Computed values

zinc-blende cadmium monosulfide (F-43m, cubic) by HSE06@PBE => calculated energy band gap 2.02 eV; vs measured: band gap 2.5 eV
Na2AuCuO4 (Amm2, orthorhombic) by LDA+U (remark: without LO-TO splitting) => top zone-centre optical mode 645 cm-1
Sn3SiGe4 (P-43m), -2.4% biaxial strain in the (001) plane by PBEsol => V/N 25.8 Å^3/atom
GeSn2N4 (Pm, monoclinic) by PET-MAD-S 1.6 (machine-learned potential) => V/N 15.1 Å^3/atom